DFT results

CsCl-type RuSi [Pm-3m] was studied in GGA-PBEsol, where its cell volume per atom equals 12.4 A^3/atom.
Within PET-OMAD-S (machine-learned potential), ordered AlP0.25As0.75 [No. 25] is found to have a cell volume per atom of 22.2 A^3/atom.
Mg3Si2GeN6 [No. 157] was studied in GGA-PBEsol, where its cell volume per atom equals 11.2 A^3/atom.
Within WC, pseudocubic In2CdSe4 is found to have a cell volume per atom of 28.1 A^3/atom.
NiCoGeSi [No. 11] was studied in PET-OMat-S (machine-learned potential), where its cell volume per atom equals 12.7 A^3/atom.
Within GGA-PBEsol, zinc-blende Si0.5Ge0.5 [No. 216] is found to have a cell volume per atom of 21.7 A^3/atom.
AuCu3Sn4 [P-3m1] was studied in MACE-MPA-0 (machine-learned potential), where its cell volume per atom equals 20.5 A^3/atom.
Within GGA-PBE, Zn2CdSe3 [No. 44] is found to have a cell volume per atom of 25.5 A^3/atom.
ordered Hf0.5Zr0.25Ti0.25S2 [No. 12] was studied in PBE+D3(BJ), where its cell volume per atom equals 20.8 A^3/atom.
Within SevenNet-l3i5 (machine-learned potential), TiO2 [No. 180] is found to have a cell volume per atom of 20.2 A^3/atom. Experimentally, TiO2 (P42/mnm) has a volume of 10.41 Å³/atom (diffraction).
In4Sn3Pb [I-42m] was studied in MACE-MPA-0 (machine-learned potential), where its cell volume per atom equals 28.7 A^3/atom.
Within EAM (force field), Au2Ag [P-3m1] is found to have a cell volume per atom of 16.9 A^3/atom.